Compound	Symmetry	System	Method	Remark	Result	experiment
Mn2SbN	P-6m2	-	r²SCAN	not the ground state	magnetization M 1.97 μB per atom	-
KScRu2O6	P4/mmm	at 3 GPa	GGA-PBEsol	-	atomic volume 11.1 Å3/atom	-
ordered Si0.5Ge0.25Sn0.25	Pmm2	(001) biaxial strain, ε_∥ = +4.5%, ε_⊥ = 0	DFT-LDA	without LO-TO splitting	ω_max(Γ) 383 cm^-1	-
WTa5Ti2	P-4m2	-	EAM (force field)	-	compression modulus 166 GPa	-
SrPb3	R-3m	-	rSCAN	-	calculated band gap 0.00 eV	SrPb3 (Pm-3m): band gap = 0 eV (a metal, no gap)
Co8P8Te5Se3	P1	(001) biaxial strain, ε_∥ = -3%, ε_⊥ = 0	GGA-PBEsol	-	hole effective mass (harmonic mean over directions) 0.379 m_e; strain energy E_s 36.25 meV/atom; average in-plane stress (tensile positive) -13.40 GPa	-
AuSi2	Pbca	+3% shear strain between [100] and [001]	r²SCAN	-	mean nearest-neighbour (NN) spacing 2.391 Å; minimum first-shell coordination distance d_min of Au 2.470 Å; first-shell Au bond distance (max.) 2.578 Å	-
B3AlAs4	Amm2	-	B3LYP	-	calculated minimum direct band gap 2.064 eV	-